Computed values

At the HSE06 level, SrNi2F6 [P-31m] shows a formation enthalpy of -3.02 eV atom⁻¹. At the PBEsol level, CsK2Au3 [P4/mmm] shows a formation enthalpy of -0.13 eV atom⁻¹. According to HSE06, PdSn2 [Pnnm] has a formation enthalpy of -0.42 eV atom⁻¹. Experimentally, PdSn2 (I41/acd) has a formation enthalpy of -150 kJ/mol (at 300 K, by direct drop calorimetry). According to PBEsol, Ti3MoC4 [R-3m] has a formation enthalpy of -0.73 eV atom⁻¹.